First-principles data

hybrid DFT (HSE06) predicts that YZr2Co2NiSb3 (P3m1) has a calculated band gap of 1.11 eV. isotropic Eliashberg theory in r2SCAN predicts that V$_3$S (I$\bar{4}$2m) has a superconducting temperature by isotropic Eliashberg theory of 4.6 K. r2SCAN+rVV10 gives Ca3Sb2 (P213) a density of 3.16 g/cm³ and a cohesive energy of 3.54 eV/atom. DFT (r2SCAN) gives Zr$_3$Ta$_2$CuSn$_3$ (P6$_3$/mcm) a formation energy of -0.40 eV/atom. DFT (r2SCAN) gives the (001) surface of MnRuSn (Cmcm) a surface energy of 1.35 J/m2. G0W0 with spin-orbit coupling gives CsBa$_2$GeO$_4$F (I4/mcm) a calculated band gap of 6.60 eV. As measured, BaThO3 (Pm-3m) has a volume of 17.98 Å³/atom (diffraction). hybrid DFT (HSE06) gives BaThO$_3$ (Pnma) a volume of 18.1 Å³/atom. r2SCAN+U, an upper bound gives La$_2$FeInO$_6$ (C2/m) a depth of the polar well of 0.0 meV per atom and a barrier to reversing the polarisation of 0.0 meV per atom. the Bethe-Salpeter equation (on r2SCAN's bands) predicts that CsAcS2 (R-3m) has a binding energy of the lowest singlet exciton by the Bethe-Salpeter equation of 0.427 eV, a height of the first bright exciton above the lowest singlet of 51 meV, a separation of the lowest singlet from the first that isn't dark of 0.000 meV, a total oscillator strength of the first bright exciton of 1.93 per nm³, a best-polarised oscillator strength of the first bright exciton of 2.9 per nm³ and a height of the lowest singlet exciton above the lowest triplet of 119.6 meV. r2SCAN, intrinsic part, bands filled at 300 K gives TaW2 (P-3m1) a spin Hall conductivity in r2SCAN with the spin along its own flow of 40 ħ/e S/cm and a spin Hall conductivity in r2SCAN of -905 ħ/e S/cm. DFT (r2SCAN) gives YInN$_2$ (P3m1) a magnetic moment of 0.00 μB/atom. Boltzmann equation in PET-MAD, on a structure that the potential relaxed and DFT didn't predicts that RhIrP$_2$Te$_2$ (P2$_1$) (temperature: 300) has a mean lattice thermal conductivity at 300 K by the Boltzmann equation in a learned potential of 24.56 W/(m K), a lattice thermal conductivity in its best direction at 300 K by the Boltzmann equation in a learned potential of 26.97 W/(m K), a lattice thermal conductivity in its worst direction at 300 K by the Boltzmann equation in a learned potential of 22.01 W/(m K), a ratio of the best direction's lattice thermal conductivity to the worst's at 300 K by the Boltzmann equation in a learned potential of 1.22, a mean lattice thermal conductivity with one isotope of each element at 300 K by the Boltzmann equation in a learned potential of 25.88 W/(m K) and a mean width of the phonons, as a share of their frequency, at 300 K by the Boltzmann equation in a learned potential of 0.26 %.